First-principles data

- MoWS$_{2}$Se$_{2}$ in Pmc2$_{1}$, sheet, 1 monolayer: HSE06+D3(BJ) theoretical lowest direct band-gap energy E$_{dir}$ 2.078 eV, harmonic mean of the directional hole effective masses 0.442 m_0 [experiment: MoWS2Se2 (alloy, P63/mmc): optical gap = 1.74 eV (nanostructure, UV-Vis absorbance)]
- Ga$_{5}$In$_{2}$P$_{6}$As in P1, Pb replacing In (next to 2 As and 2 P), substituted fraction x = 1/4: BLYP+D3(BJ) (remark: doubtful: it includes the strain energy of another functional's geometry) ΔE$_{sub}$ 1.59 eV
- Li$_{2}$Sb in P31c, Cu replacing Li (13-fold site), substituted fraction x = 1/36: HSE06 (remark: doubtful) ΔE$_{sub}$ 1.32 eV
- NbTa$_{7}$N$_{4}$ in P3m1, neutral interstitial Ta, periodic cell with 48 atoms: r2SCAN+SOC electronic density of states near the Fermi level (within about 0.4 eV) 0.428 states/eV per atom
- Ga6N5P in R3: PET-OMat-S+D3(BJ) (machine-learned potential) Debye temperature Θ$_{D}$ from the average sound velocity 570.3 K
- AlZrMg, (10-10) film, ~14 Å thick, indexed on the ordered crystal's axes, outermost Al replaced by Ga: HSE06 work function 3.89 eV
- GaV$_{3}$N in Cmcm, neutral Ga vacancy defect, periodic cell with 30 atoms: r2SCAN+D3(BJ) electronic density of states near the Fermi level (within about 0.4 eV) 0.733 states/eV per atom
- Cu$_{4}$AuLa in F$\bar{4}$3m: PBEsol electronic density of states near the Fermi level (within about 0.4 eV) 0.456 states/eV per atom
- Nb2GaC MAX phase in P63/mmc, Mg substituting for Ga, 1 in 8: r²SCAN electronic density of states near the Fermi level (within about 0.4 eV) 0.384 states/eV per atom
- Al$_{5}$GaAs$_{5}$Sb in P3m1, neutral Al-on-Ga antisite, periodic cell with 48 atoms: DD-RSH-CAM theoretical width of the largest electronic gap close to E$_{F}$ 1.178 eV, theoretical HOMO-LUMO gap 1.178 eV
- TlF in Pmmn: HSE06 unit cell dimension a 4.281 Å, lattice parameter b 4.302 Å, lattice parameter c 5.711 Å, theoretical density 7.052 g/cm^3, ⟨d$_{NN}$⟩ 2.550 Å, shortest interatomic distance d$_{min}$ 2.550 Å [experiment: TlF (Pbcm): density = 8.36 g/cm³ (293 K)]
- BaCaCdAsBi in Cmc21: HSE06 unit cell dimension a 4.619 Å, lattice parameter b 18.80 Å, lattice parameter c 7.324 Å, theoretical density 5.992 g/cm^3, ⟨d$_{NN}$⟩ 3.014 Å, mean nearest-neighbour (NN) distance of arsenic for a coordination number of 8 3.135 Å
- Mg3Ag2Al7 in R-3m, neutral Mg vacancy (20-fold site), 48-atom cell, from the pure elements: LDA (remark: doubtful: it includes the strain energy of another functional's geometry) defect formation energy 1.07 eV
- Bi$_{3}$In$_{2}$Au$_{6}$Sb in Pm: PET-OMat-S (machine-learned potential) ΔH$_{f}$ -0.12 eV/atom
- Cd2Sn2AsSb3 in C2, Bi substituting for Cd, 1 in 8: SCAN (remark: doubtful: it includes the strain energy of another functional's geometry) ΔE$_{sub}$ 1.36 eV
- GaPt$_{2}$Si in P2$_{1}$/m, neutral interstitial Ga, supercell size: 32 atoms, reference: pure elements: r2SCAN+SOC (remark: doubtful: it includes the strain energy of another functional's geometry) defect formation energy 2.67 eV
- AlBiO$_{3}$ in Pcca, (001) face, t$_{film}$ = 4.9 Å: r²SCAN electron affinity χ 2.42 eV
- Sn$_{6}$Rh$_{4}$La in I$\bar{4}$2m: HSEsol theoretical VBM–CBM gap 0.00 eV
- In$_{2}$SiO$_{5}$ in P$\bar{1}$, neutral interstitial Si, periodic cell with 32 atoms: HSE06 theoretical width of the largest electronic gap close to E$_{F}$ 1.827 eV, theoretical HOMO-LUMO gap 1.827 eV
- η-carbide-type Cu$_{2}$Ti$_{4}$O, Ag replacing Cu, substituted fraction x = 1/8: r²SCAN electronic density of states near the Fermi level (within about 0.4 eV) 0.625 states/eV per atom, spin polarization ratio near the Fermi energy -20.63 %, net μ$_{spin}$ per cell 9.066 μ_B, maximum atom-resolved spin moment 0.453 μ_B
- Au$_{6}$HfMg$_{5}$ in C2/m, (100) face, t$_{film}$ = 20.9 Å: r2SCAN+SOC (remark: doubtful: it includes the strain energy of another functional's geometry) E$_{surf}$ 0.91 J/m²
- RhLa$_{2}$CaS$_{5}$O in P1: r²SCAN volume 21.1 Å³/atom
- Sn$_{3}$TeSe$_{3}$ in P2$_{1}$/m, neutral Se-on-Te antisite, periodic cell with 28 atoms: r²SCAN electronic density of states near the Fermi level (within about 0.4 eV) 0.333 states/eV per atom
- W2Mo3S6Se4 in Cm: HISS+SOC (remark: doubtful) electron effective mass m* 0.59 m_0